We ran DFT-PBEsol on TaNbZn6 (P4/mmm, tetragonal) and found that its elastic stiffness coefficient c33 is 225.5 GPa, its elastic stiffness coefficient c44 is 104.4 GPa, its Poisson's ratio (Voigt–Reuss–Hill average) is 0.257, its aggregate compressional wave velocity VP is 5.184 km/s, its aggregate shear-wave velocity VS is 2.963 km/s and its Debye temperature from elastic constants is 401.9 K.
We ran PET-OMat-S (machine-learned potential) on D019 WCo3 (P63/mmc, hexagonal) (-2.4% biaxial strain in the (0001) plane) and found that its atomic volume is 11.1 A^3/atom. Measurements on unstrained WCo3 (P63/mmc) find a volume of 11.69 Å³/atom (diffraction).
We ran PET-MAD-S 1.6 (machine-learned potential) on K3BBi2 (C2/c, monoclinic) and found that its formation energy per atom is -0.20 eV/atom.
When Gd2MoO2 (I4/mmm, tetragonal) is calculated with DFT-PBEsol, the density of states within about 0.2 eV of the Fermi energy is 0.721 states/eV per atom, the DOS spin polarization near EF is -77.61 % and the maximum spin magnetic moment on a single atom is 6.804 Bohr magnetons.
We ran GLLB-SC on MgHg2Zn3Te6 (Pmm2, orthorhombic) (at 4 GPa) and found that its direction-averaged hole mass mh (harmonic mean) is 0.231 m_e.
We ran DFT-HSE06 on LuOF (R-3m, rhombohedral) (on the lattice of TbOF) and found that its theoretical Eg is 6.51 eV.
When Sc3CoZn2 (P4/mmm) is calculated with DFT-r2SCAN, the magnetic moment is 0.07 μB/atom.
When V2Cu (Fmmm, orthorhombic) (+0.8% biaxial strain in the (001) plane) is calculated with DFT-r2SCAN, the density of states within about 0.2 eV of the Fermi energy is 0.785 states/eV per atom, the Fermi-surface average of vF is 3.517 10⁵ m/s, the E(ε) − E(0) is 1.132 meV/atom and the average in-plane stress (σxx + σyy)/2 (tensile > 0) is 2.061 GPa.
We ran DFT (LDA) on PtGeF4 (Pmn21, orthorhombic) (remark: doubtful: it includes the strain energy of another functional's geometry) and found that its formation energy per atom is -1.47 eV/atom.
When HfNi2Al5 (I4/mmm, tetragonal) (-4.5% biaxial strain in the (001) plane) is calculated with optB88-vdW, the atomic volume is 13.9 A^3/atom.
When CaPb3 (Pm-3m, cubic) (-1% biaxial strain in the (001) plane) is calculated with DFT (LDA), the E(ε) − E(0) is 0.927 meV/atom and the average in-plane stress (σxx + σyy)/2 (tensile > 0) is -0.557 GPa.
We ran PET-OMAD-S (machine-learned potential) on Sr4CaCd (P4/mmm, tetragonal) and found that its formation energy per atom is -0.10 eV/atom.
When Pd5NiGe4 (Pm, monoclinic) (-0.75% uniaxial strain along [100]) is calculated with MACE-MPA-0 (machine-learned potential), the atomic volume is 15.9 A^3/atom.
We ran rMS-RPBEl on TaMn2Ga (P4/mmm) (+2.4% biaxial strain in the (001) plane) and found that its magnetic moment is 0.49 μB/atom.
When BaSrZrTaO6 (P4/nmm) (+2.25% shear strain between [001] and [110]) is calculated with DFT-PBEsol, the theoretical Eg is 0.00 eV.
We ran DFT-r2SCAN on BaCaRu2O6 (Pmn21, orthorhombic) (at 5 GPa) and found that its longest Ba bond length in the first coordination shell is 2.999 Å and its relative change in volume ΔV/V0 is -2.500 %.
When C10F8N2 (P21/c) is calculated with rVV10 (remark: doubtful), the direction-averaged hole mass mh (harmonic mean) is 3.211 m_e.
When BaMn2F6 (P-31m) is calculated with MACE-MPA-0 (machine-learned potential), the elastic stiffness coefficient c44 is 27.05 GPa, the Poisson's ratio (Voigt–Reuss–Hill average) is 0.344, the aggregate compressional wave velocity VP is 4.645 km/s, the aggregate shear-wave velocity VS is 2.267 km/s and the Debye temperature from elastic constants is 291.0 K.
When Y2Zn17 (R-3m, rhombohedral) (-1.2% biaxial strain in the (0001) plane) is calculated with MACE-MPA-0 (machine-learned potential), the E(ε) − E(0) is 2.521 meV/atom and the average in-plane stress (σxx + σyy)/2 (tensile > 0) is -2.172 GPa.
We ran BLYP on La2Se2HF (P-6m2, hexagonal) and found that its direction-averaged hole mass mh (harmonic mean) is 1.113 m_e, its G_Hill is 38.45 GPa, its VRH Young's modulus is 96.49 GPa, its elastic stiffness coefficient c11 is 128.2 GPa and its elastic stiffness coefficient c12 is 53.16 GPa.
We ran HSEsol on La2AsN (Fd-3m, cubic) (remark: doubtful: it includes the strain energy of another functional's geometry) and found that its energy per atom referenced to the P4/mmm atomic arrangement is -240.4 meV/atom.
When Sc2GeTe (I-42d) is calculated with r²SCAN+D3(BJ), the atomic volume is 31.5 A^3/atom.
We ran DFT-PBEsol on TiIrCoRu (F-43m, cubic) and found that its magnetic moment is 0.71 μB/atom.
We ran MACE-MPA-0 (machine-learned potential) on Ti3Rh5Al4 (Pmm2, orthorhombic) and found that its atomic volume is 14.5 A^3/atom.